{"formula": "PdSeS", "sg": "Pca21", "case": "temperature: 900, bands: hse06, carriers: electrons, doping: 19", "xc": "phonons at Γ and the response to a field (r²SCAN+rVV10)", "static permittivity, as AMSET was given it": 14.5, "polar phonon's effective energy [meV]": 16}
{"formula": "cubic Ca2Pd6C", "sg": "No. 225", "xc": "phonons alone in r²SCAN, at 300 K", "mean free path of electrons at 300 K in r2SCAN [nm]": 32.1}
{"formula": "hexagonal AlSb", "sg": "No. 186", "xc": "r²SCAN+rVV10", "density [g/cm³]": 4.23, "energy above competing phases [meV/atom]": -236, "cohesive energy [eV/atom]": 3.51, "measured": "AlSb (F-43m): density 4.26 g/cm³ (300 K); AlSb (zincblende, F-43m): cohesive energy 165 kcal/mol"}
{"formula": "tetragonal MgV2O4", "sg": "No. 88", "xc": "r²SCAN+U", "volume [Å³ per atom]": 11, "measured": "MgV2O4 (Fd-3m): volume 10.66 Å³/atom (diffraction)"}
{"formula": "rhombohedral Mg4ZrN3", "sg": "No. 166", "xc": "DFT-r2SCAN", "formation energy [eV per atom]": -1.0}
{"formula": "layered perovskite Sr2IrO4", "xc": "DFT-r2SCAN", "calculated band gap [eV]": 0.0, "measured": "optical gap 0.3 eV (298 K, approximate value, optical conductivity)"}
{"formula": "rhombohedral CsGeI3", "sg": "No. 160", "xc": "r²SCAN+rVV10", "magnetic moment [μB per atom]": 0.0}
{"formula": "orthorhombic Ba2Ge", "sg": "No. 62", "xc": "DFT-r2SCAN", "lattice thermal conductivity in its best direction at 300 K by the Boltzmann equation in r2SCAN [W/(m K)]": 0.84}